Computed values

When Na3H5Se4O16 (P-1) is calculated with r²SCAN + spin-orbit coupling, the VB spin splitting is 0.00 meV, the VB spin-splitting coefficient α is 0.00 eV Å, the CB spin splitting is 0.00 meV and the spin-splitting strength α in the conduction band is 0.00 eV Å. When tetragonal InCu5Si (#123) is calculated with DFT (r2SCAN), the average volume per atom is 14 A^3/atom. When Ba5CaZn4 (P4/mmm) is calculated with DFT (r2SCAN), the Vzz at the Ca nucleus is 0.33 ×10²¹ V/m², the asymmetry parameter of the electric field gradient at Ca is 0.00, the unsigned quadrupole coupling constant (QCC) of Ca is 0.328 MHz and the highest Ca NQR frequency is 0.070 MHz. We ran r²SCAN+rVV10 on BaZrAs (P4/nmm) and found that its Bader partial charge averaged over Ba sites is 1.00 e, its Bader partial charge averaged over Zr sites is 0.91 e and its Bader partial charge averaged over As sites is -1.91 e. When Sn3W(PO4)6 (R3) is calculated with DFT (r2SCAN), the formation enthalpy is -2.2 eV/atom. We ran r²SCAN+rVV10 on orthorhombic C7H14Br2O3 (#31) and found that its formation enthalpy is -0.3 eV/atom. We ran DFT (r2SCAN) on monoclinic AgCuSr2 (#11) and found that its C46 is -1.0 GPa. We ran hybrid DFT (HSE06) on Ba3MgGeN4 (Pnna) and found that its calculated Eg is 2.4 eV. When LiMgPdSn-type GaCoFeCr is calculated with DFT (r2SCAN), the wavelength at the reflectance minimum is 430 nm and the reflectivity at the dip is 42 %. We ran r²SCAN+U on RaCe2Mn2O7 (I4/mmm) and found that its absolute local spin moment on Ce including SOC is 0.79 μ_B, its absolute local spin moment on Mn including SOC is 3.61 μ_B and its net spin moment μS from a spin-orbit calculation is 9.98 μB per formula unit. When monoclinic URbCs2S4 (#10) is calculated with r²SCAN+rVV10 shifted to the HSE06 gap, the n (λ = 589 nm, E at 51° to a) is 2.08, the RI at 589 nm (along b) is 2.27 and the principal index of refraction at λ = 589 nm with vibration direction 32° from c is 2.35. When tetragonal GaHg2LiS4 (#121) is calculated with DFT (r2SCAN), the average volume per atom is 23 A^3/atom. When Ti3Ir3Al2 (R3m) is calculated with DFT (r2SCAN), the formation enthalpy is -1.0 eV/atom. We ran DFT (r2SCAN) on tetragonal Pd2RuNb (#123) and found that its Im ε_inter at ħω = 3 eV is 27 and its Im ε_inter at ħω = 5 eV is 8.0. When monoclinic ReCuF6 (#9) is calculated with DFT (r2SCAN), the absolute local spin moment on Cu including SOC is 0.61 μ_B, the absolute local spin moment on Re including SOC is 1.27 μ_B and the net spin moment μS from a spin-orbit calculation is 1.94 μB per formula unit. We ran DFT (r2SCAN) on monoclinic Ir2Ni3B2 (#12) and found that its unscreened plasma frequency is 4.00 eV, its Fermi-surface rms average of vF is 2.85 ×10⁵ m/s, its ρλ is 10.0 ×10⁻¹⁶ Ω m², its minimum plasma frequency is 3.32 eV, its ωp,max is 4.37 eV and its ρλ product along the best axis is 8.92 ×10⁻¹⁶ Ω m². We ran DFT (r2SCAN) on spinel ZnGa2O4 (Fd-3m) and found that its modulus of rigidity is 87.2 GPa, its elastic modulus is 228 GPa, its Poisson's ratio ν is 0.31, its D_calc is 6.18 g/cm3, its bulk modulus is 198 GPa and its universal anisotropy factor AU is 0.74. Experiment gives it a Young's modulus of 227 GPa (polycrystal), a density of 6.17 g/cm³ (spinel, single crystal) and a bulk modulus of 233 GPa (spinel). When ScSAt (Pmmn) is calculated with hybrid DFT (HSE06), the calculated smallest direct gap is 2.23 eV, the calculated Eg^SOC is 1.59 eV and the calculated lowest direct energy gap with spin–orbit effects is 1.70 eV. When tetragonal Pd2MgY3 (#123) is calculated with DFT (r2SCAN), the Im ε_inter at ħω = 0.5 eV is 71, the Im ε_inter at ħω = 0.75 eV is 31, the Im ε_inter at ħω = 1 eV is 19, the Im ε_inter at ħω = 1.25 eV is 16, the Im ε_inter at ħω = 1.5 eV is 16 and the Im ε_inter at ħω = 2 eV is 9.1. We ran hybrid DFT (HSE06) on tetragonal Mo2PaZnO8 (#82) and found that its largest absolute integrated magnetization in any Mo atomic sphere is 1.04 μ_B. We ran DFT (r2SCAN) on monoclinic CrW4Ti (#12) and found that its Im ε_inter at ħω = 3 eV is 21 and its Im ε_inter at ħω = 5 eV is 21. We ran DFT (r2SCAN) on rhombohedral Zn15Mg2La2 (#166) and found that its Im ε_inter at ħω = 0.5 eV is 84, its Im ε_inter at ħω = 0.75 eV is 60, its Im ε_inter at ħω = 1 eV is 56, its Im ε_inter at ħω = 1.25 eV is 48, its Im ε_inter at ħω = 1.5 eV is 39 and its Im ε_inter at ħω = 2 eV is 35. We ran r²SCAN+rVV10 shifted to the HSE06 gap on monoclinic Ag2Ba2Te3 (#12) and found that its n (λ = 589 nm, E at 20° to a) is 2.99, its RI at 589 nm (along b) is 3.15 and its principal index of refraction at λ = 589 nm with vibration direction 51° from c is 3.17. We ran DFT (r2SCAN) on tetragonal AgNi2Ti2 (#127) and found that its C11 is 235 GPa, its C12 is 108 GPa, its C13 is 125 GPa, its C33 is 213 GPa, its C44 is 61.6 GPa and its C66 is 79.9 GPa.